First-principles data

platinum ditelluride [P6_3mc] by rev-vdW-DF2 -> V/N 26.3 A^3/atom [experiment: PtTe2 (P-3m1): volume 24.43 Å³/atom (diffraction)]